formula, space group, system, method, remark, result, measured
Mg2Cd3Se5, Cmc21, -, TASK, -, theoretical excess of the least direct gap over the band gap in TASK 0.00 eV, -
GdPdSi3, I4mm, -, r2SCAN+rVV10, the magnetic order is undecided, net moment 1.41 μB/atom, -
AgCuHgSiS4, I-4, "temperature: 300, mass of: Hg, mass: 112.4", "Boltzmann equation in r2SCAN+rVV10, with Hg's mass set to 112.4", -, "mean lattice thermal conductivity at 300 K by the Boltzmann equation in r2SCAN, with one element's mass changed 0.80 W/(m K); lattice thermal conductivity in its best direction at 300 K by the Boltzmann equation in r2SCAN, with one element's mass changed 0.93 W/(m K); lattice thermal conductivity in its worst direction at 300 K by the Boltzmann equation in r2SCAN, with one element's mass changed 0.53 W/(m K); ratio of the best direction's lattice thermal conductivity to the worst's at 300 K by the Boltzmann equation in r2SCAN, with one element's mass changed 1.75; mean lattice thermal conductivity with one isotope of each element at 300 K by the Boltzmann equation in r2SCAN, with one element's mass changed 0.80 W/(m K); mean width of the phonons, as a share of their frequency, at 300 K by the Boltzmann equation in r2SCAN, with one element's mass changed 5.08 %", -
Mg2InAsN4, Pmn21, -, hybrid DFT (HSE06), -, net moment 0.00 μB/atom, -
Na2UTeO7, Imma, -, DFT (r2SCAN), -, volume 13.9 Å³/atom, -
Pd2GaTe, Pmmn, -, DFT (r2SCAN), -, volume 19.0 Å³/atom, -
TiV15O24, P1, -, r2SCAN+U, -, density 4.88 g/cm³; energy above competing phases 6 meV/atom, -
Ti2W, P-3m1, -, DFT (r2SCAN), -, net moment 0.00 μB/atom, -
double perovskite Sr2ScSbO6, P21/c, -, DFT (r2SCAN), -, net moment 0.00 μB/atom, -
GaSiO3, P-31m, "temperature: 300, mass of: Ga, mass: 27.0", "Boltzmann equation in the hybrid HSE06, with Ga's mass set to 27", -, "mean lattice thermal conductivity at 300 K by the Boltzmann equation in HSE06, with one element's mass changed 66.23 W/(m K); lattice thermal conductivity in its best direction at 300 K by the Boltzmann equation in HSE06, with one element's mass changed 81.57 W/(m K); lattice thermal conductivity in its worst direction at 300 K by the Boltzmann equation in HSE06, with one element's mass changed 35.56 W/(m K); ratio of the best direction's lattice thermal conductivity to the worst's at 300 K by the Boltzmann equation in HSE06, with one element's mass changed 2.29; mean lattice thermal conductivity with one isotope of each element at 300 K by the Boltzmann equation in HSE06, with one element's mass changed 66.82 W/(m K); mean width of the phonons, as a share of their frequency, at 300 K by the Boltzmann equation in HSE06, with one element's mass changed 0.59 %", -
Y2S, P4/nmm, -, G0W0 from r2SCAN, -, lifetime of electrons at 2 eV by G0W0 3.9 fs; inelastic mean free path of electrons at 2 eV by G0W0 1.6 nm; inelastic mean free path of electrons at 5 eV by G0W0 0.3 nm; lifetime of holes at 2 eV by G0W0 1.3 fs; inelastic mean free path of holes at 2 eV by G0W0 0.6 nm, -
orthorhombic Ru2Si3, -, -, DFT (r2SCAN), -, volume 13.7 Å³/atom, volume 13.45 Å³/atom (diffraction)